Computed values

| formula | symmetry | case | functional | result | expt. |
|---|---|---|---|---|---|
| ordered Ga0.8Al0.2Sb | I-4 | - | GGA-PBEsol | lattice parameter a 9.682 angstrom; length of lattice vector c 6.124 angstrom; mass density 5.291 g/cm^3; average nearest-neighbor distance ⟨dNN⟩ 2.649 angstrom | - |
| Te | Pm-3m | started as Pm-3m | PBE+D3(BJ) | lattice parameter a 3.143 angstrom; mass density 6.824 g/cm^3; average nearest-neighbor distance ⟨dNN⟩ 3.143 angstrom; shortest Te–X distance (X any atom) 3.143 angstrom | Te (hexagonal (trigonal symmetry), P3121): density 6.24 g/cm³ (298 K) |
| VSn3S6Se2 | P2/m | - | PBE+D3(BJ) | lattice parameter a 6.393 angstrom; b-axis length 3.581 angstrom; length of lattice vector c 11.53 angstrom; mass density 4.766 g/cm^3; average nearest-neighbor distance ⟨dNN⟩ 2.522 angstrom; β angle of the conventional unit cell 90.76 deg | - |
| Li2IrOsO6 (lithium iridium osmium oxide) | R-3 | -3% (0001) biaxial strain | GGA-PBE | lattice parameter a 4.974 angstrom; length of lattice vector c 13.68 angstrom; mass density 8.369 g/cm^3; average nearest-neighbor distance ⟨dNN⟩ 1.891 angstrom; distance from osmium to the closest atom in its first coordination shell 1.928 angstrom; maximum first-shell Os–neighbour separation r_max 1.928 angstrom | - |
| PtPdSi2 | Pmc21 | +2% uniaxial strain along [001] | r²SCAN | lattice parameter a 3.505 angstrom; b-axis length 6.021 angstrom; length of lattice vector c 5.713 angstrom; mass density 9.853 g/cm^3; average nearest-neighbor distance ⟨dNN⟩ 2.433 angstrom; distance from palladium to the closest atom in its first coordination shell 2.441 angstrom | - |
| Li2TaPO6 | P4/m | under an applied pressure of 2 GPa | GGA-PBE | lattice parameter a 5.005 angstrom; length of lattice vector c 3.835 angstrom; mass density 5.563 g/cm^3; average nearest-neighbor distance ⟨dNN⟩ 1.880 angstrom; distance from lithium to the closest atom in its first coordination shell 2.347 angstrom; maximum first-shell Li–neighbour separation r_max 2.502 angstrom | - |
| alpha-germanium monoselenide | Pnma | - | rVV10 | lattice parameter a 11.26 angstrom; b-axis length 3.947 angstrom; length of lattice vector c 4.491 angstrom; mass density 5.045 g/cm^3; average nearest-neighbor distance ⟨dNN⟩ 2.618 angstrom | a = 10.818, b = 3.833, c = 4.388 Å (powder XRD, on the paper's own axes), density 5.56 g/cm³ (orthorhombic) |
| Au3CuSn4 | C2/m | -3% biaxial strain in the (001) plane | GGA-PBE | lattice parameter a 12.91 angstrom; b-axis length 4.254 angstrom; length of lattice vector c 7.707 angstrom; mass density 10.56 g/cm^3; average nearest-neighbor distance ⟨dNN⟩ 2.718 angstrom; distance from copper to the closest atom in its first coordination shell 2.610 angstrom | - |
| MgCd3Zn2Te6 | P3m1 | +2% biaxial strain in the (0001) plane | GGA-PBEsol | lattice parameter a 4.562 angstrom; length of lattice vector c 21.85 angstrom; mass density 5.304 g/cm^3; average nearest-neighbor distance ⟨dNN⟩ 2.744 angstrom; distance from cadmium to the closest atom in its first coordination shell 2.805 angstrom; maximum first-shell Cd–neighbour separation r_max 2.811 angstrom | - |
| KBiHf2O6 (potassium bismuth hafnium oxide) | Pmm2 | under an applied pressure of 2.5 GPa | GGA-PBEsol | lattice parameter a 4.060 angstrom; b-axis length 8.249 angstrom; length of lattice vector c 4.136 angstrom; mass density 8.406 g/cm^3; average nearest-neighbor distance ⟨dNN⟩ 2.135 angstrom; distance from potassium to the closest atom in its first coordination shell 2.836 angstrom | - |
| InAl3P2As2 | R3m | - | GGA-PBEsol | lattice parameter a 4.015 angstrom; length of lattice vector c 78.61 angstrom; mass density 3.699 g/cm^3; average nearest-neighbor distance ⟨dNN⟩ 2.416 angstrom; distance from indium to the closest atom in its first coordination shell 2.500 angstrom; maximum first-shell In–neighbour separation r_max 2.626 angstrom | - |
| SnSbCl | P3m1 | - | PBE+D3(BJ) | lattice parameter a 4.344 angstrom; length of lattice vector c 5.496 angstrom; mass density 5.100 g/cm^3; average nearest-neighbor distance ⟨dNN⟩ 2.932 angstrom; distance from tin to the closest atom in its first coordination shell 2.827 angstrom; maximum first-shell Sn–neighbour separation r_max 3.142 angstrom | - |
| CsCdVF6 | Imma | - | PBE+U | lattice parameter a 7.808 angstrom; b-axis length 7.866 angstrom; length of lattice vector c 10.85 angstrom | - |
| Co2NiSn2S2 | C2/m | -2.25% biaxial strain in the (001) plane | GGA-PBE | lattice parameter a 9.102 angstrom; b-axis length 5.345 angstrom; length of lattice vector c 5.455 angstrom; mass density 7.207 g/cm^3; average nearest-neighbor distance ⟨dNN⟩ 2.305 angstrom; distance from cobalt to the closest atom in its first coordination shell 2.167 angstrom | - |
| LaCrIr intermetallic | P21 | - | GGA-PBE | lattice parameter a 6.502 angstrom; b-axis length 6.492 angstrom; length of lattice vector c 6.527 angstrom; β angle of the conventional unit cell 90.20 deg | - |
| Si2CGe | P3m1 | uniaxially strained by +2.4% along [11-20] | GGA-PBEsol | lattice parameter a 3.426 angstrom; length of lattice vector c 11.74 angstrom; mass density 3.851 g/cm^3; average nearest-neighbor distance ⟨dNN⟩ 2.054 angstrom; distance from silicon to the closest atom in its first coordination shell 1.894 angstrom; maximum first-shell Si–neighbour separation r_max 2.342 angstrom | - |